DFT results

1. C₁₆H₂₄F₄CuN₂ (space group C2, no. 5): N12 (remark: doubtful) hole effective mass (harmonic mean over directions) 8.060 m_0
2. Ag₁₀Au₂In₃Sn (space group Pmmm, no. 47): MACE-MPA-0 (machine-learned potential) V/N 19.1 A^3/atom
3. HfNb₄C₅ (space group R-3m, no. 166): SevenNet-l3i5 (machine-learned potential) formation enthalpy -0.64 eV per atom
4. Ba₂CdSe₂F₂ (space group P-4m2, no. 115), under +1.2% shear between [100] and [001]: DFT-PBEsol hole effective mass (harmonic mean over directions) 0.763 m_0, median energy of optical transitions 5.438 eV, strain energy 0.344 meV/atom, τ_shear 0.378 GPa
5. NbCo₃NiAg (space group Cm, no. 8), Cm ordering, 33% unlike pairs: DFT-PBEsol V/N 12.2 A^3/atom
6. B₂S₃ (space group P3₁21, no. 152): DFT (LDA) incompressibility 37 GPa
7. V6TeSe (space group P3), at 3 GPa: DFT (r2SCAN) calculated bandgap energy 0.00 eV
8. C₁₄H₂₄N₂NiO₁₅P₄ (space group C2/c, no. 15), under an applied pressure of 1 GPa: r2SCAN+rVV10 (remark: without LO-TO splitting) maximum zone-center phonon frequency (no LO-TO splitting) 3402 cm⁻¹
9. β-Sn, under +6.75% shear between [110] and [001]: hybrid DFT (HSE06) calculated bandgap energy 0.00 eV; vs lab value: unstrained Sn (I41/amd): band gap 0 eV (a metal, no gap)
10. MnGa₂Se₄ (space group I-4, no. 82), moments alternating up-down-up-down: DFT (r2SCAN) magnetic moment 0.00 μ_B/atom
11. Pb₂HgSnTeSe₃ (space group Pm, no. 6), under an applied pressure of 1.5 GPa: mBEEF electronic DOS in a window of about ±0.2 eV centered on the Fermi energy 0.142 states/eV per atom
12. ordered Sn₁.₅Ge₀.₅Pb₅ (space group R3m, no. 160): DFT (r2SCAN) formation enthalpy 0.17 eV per atom
13. Ca2CdPSb (space group Cmc21), -1% uniaxial strain along [100]: DFT-PBEsol hole effective mass (harmonic mean over directions) 0.398 m_0, strain energy 0.736 meV/atom, σ_uniaxial (tensile > 0) -0.849 GPa
14. TaWIr₆ (space group P-6m2, no. 187): BEEF-vdW formation enthalpy -0.51 eV per atom
15. WV₂SnS₈ (space group P2/m, no. 10): PET-OMat-S (machine-learned potential) (remark: doubtful: it includes the strain energy of another functional's geometry) formation enthalpy -0.56 eV per atom
16. thiourea (CH₄N₂S) (space group Pnma, no. 62), under an applied pressure of 1.5 GPa: DD-RSH-CAM calculated direct gap E_g,dir 5.998 eV
17. CoPt (space group P-3m1, no. 164): EAM (force field) G_H 63.84 GPa, polycrystalline Young's modulus (Hill) 175.3 GPa, C11 329.5 GPa, C12 210.1 GPa, C13 172.5 GPa, C33 309.2 GPa; vs lab value: CoPt (phase not stated): Young's modulus 196.13 GPa (tempered after quenching, partly ordered)
18. SnS₂, sheet: DFT (r2SCAN) VBM depth below vacuum 7.12 eV
19. WPbO₄ (space group P2₁3, no. 198): PET-OMat-S (machine-learned potential) (remark: without LO-TO splitting) maximum zone-center phonon frequency (no LO-TO splitting) 914 cm⁻¹; vs lab value: WPbO4 (scheelite, I41/a): highest zone-centre phonon 906 cm⁻¹ (300 K, Raman scattering)
20. CoFe₃Ni₄ (space group P4/mmm, no. 123), under +4.5% shear between [100] and [001]: SOGGA magnetic moment 1.48 μ_B/atom
21. RbHSe (space group P21/m): PET-MAD-S 1.6 (machine-learned potential) lowest optical-branch frequency at the BZ center (negative for an imaginary mode) 26.27 cm⁻¹
22. Mg₂ZnS₂Se (space group Cmc2₁, no. 36): DFT (r2SCAN) hole effective mass (harmonic mean over directions) 0.663 m_0
23. Mg2Pd5Ag3Au2 (space group Cm): hybrid DFT (HSE06) electronic DOS in a window of about ±0.4 eV centered on the Fermi energy 0.252 states/eV per atom
24. Ti2Ru3IrCo2 (space group Pmm2): SevenNet-0 (machine-learned potential) (remark: doubtful: it relaxed to a cell whose proportions differ from the given one's by over 8%) G_H 31.74 GPa, polycrystalline Young's modulus (Hill) 90.72 GPa, ν_H 0.429, speed of sound (longitudinal, polycrystalline) 4.840 km/s, transverse elastic wave velocity in the polycrystal 1.706 km/s, elastic Debye temperature θ_D 242.5 K